Computed values

1. A15 Nb3Sn: PBEsol atomic volume 18.1 A^3/atom; vs measured: volume 18.49 Å³/atom (diffraction)
2. Mg2FeH6 [No. 225]: HSE06 calculated minimum direct band gap 4.244 eV
3. rock-salt SrSe [Fm-3m]: GW (G0W0@LDA) calculated VBM–CBM gap 3.27 eV; vs measured: optical gap 3.73 eV (NaCl type, 300 K, absorption edge)
4. body-centered cubic Ag: PBE atomic volume 17.9 A^3/atom; vs measured: Ag (Fm-3m): volume 16.87 Å³/atom (diffraction)